Calculated properties

compound; symmetry; system; method; remark; result; experiment
cubic Co1 Pd1; No. 221; -; DFT-LDA; -; volume 12.5 A^3/atom; -
CaCu5-type YCu5; -; (0001) biaxial strain, ε = -1%; optB88-vdW; -; volume 14.5 A^3/atom; unstrained YCu5 (P6/mmm): volume 14.81 Å³/atom (diffraction)
trigonal ordered ReSe1.25Te0.75; No. 156; -; PBE+D3(BJ); doubtful; total magnetic moment per atom 0.03 μ_B/atom; -
rhombohedral ordered Cs0.5Rb0.5H; No. 166; -; r2SCAN+D3(BJ); -; electron effective mass m* 0.49 mₑ; -
spinel MgGa2O4; Fd-3m; +2% biaxial strain in the (001) plane, other dimensions held; GGA-PBE; doubtful; harmonic mean of the directional hole effective masses 1.512 mₑ; -
trigonal Co1 O2 Zn1; No. 156; -; GGA-PBEsol; -; "a-axis length 3.187 angstrom; c-axis length 15.65 angstrom; D_calc 5.657 g/cm3; avg. NN distance rNN 1.947 angstrom; minimum Co–neighbor distance d_min 1.922 angstrom"; -
Ba2SrTi3O9; Cmmm; +1.2% uniaxial strain along [100]; GGA-PBE; -; volume 12.8 A^3/atom; -
monoclinic Ge3 S1 Se1 Te1; No. 8; -; PET-MAD-S 1.6 (machine-learned potential); -; volume 24.6 A^3/atom; -
trigonal Ag1 Al1 Cu1; No. 156; -; GGA-PBEsol; -; "elastic stiffness constant C13 79.43 GPa; elastic stiffness constant C33 218.7 GPa; elastic stiffness constant C44 36.52 GPa; Poisson's ratio (Voigt–Reuss–Hill average) 0.353; longitudinal sound velocity vl (polycrystalline) 4.789 km s⁻¹; transverse elastic wave velocity in the polycrystal 2.283 km s⁻¹"; -
trigonal ordered GaSe0.75S0.25; No. 156; (0001) biaxial strain, ε = -2%; PBE+D3(BJ); -; volume 23.1 A^3/atom; -
monoclinic Ga6 Ti1 W1; No. 12; -; GGA-PBE; -; E_form -0.14 eV/atom; -
trigonal La5 O9 Y1; No. 156; -; MACE-MPA-0+D3(BJ) (machine-learned potential); -; volume 15.7 A^3/atom; -